orthorhombic mercuric oxide, -1% biaxial strain in the (001) plane by PBEsol+D3(BJ) (remark: doubtful: it relaxed to a cell whose proportions differ from the given one's by over 8%) → V/N 14.2 Å3/atom [experiment: unstrained HgO (Pnma): volume = 16.07 Å³/atom (diffraction)]
HfAgZn2 in Immm by PBEsol → V/N 16.0 Å3/atom
orthorhombic strontium fluoride in Pnnm by PBEsol+D3(BJ) → V/N 18.8 Å3/atom [experiment: SrF2 (Fm-3m): volume = 15.54 Å³/atom (diffraction)]
tetragonal ScHfP2 in I4_1/amd by PET-OMAD-S (machine-learned potential) → V/N 17.6 Å3/atom
rhombohedral Hf2Nb3Pt in R-3m by HSEsol → V/N 18.5 Å3/atom
tetragonal lithium tetrachloroaluminate in I-4 by PBEsol → V/N 27.2 Å3/atom [experiment: LiAlCl4 (P21/c): volume = 24.63 Å³/atom (diffraction)]
CdHg2Mn2O5 in R3m by r2SCAN → V/N 15.3 Å3/atom
Li2LaInO4 in I-42m by PBEsol → V/N 12.3 Å3/atom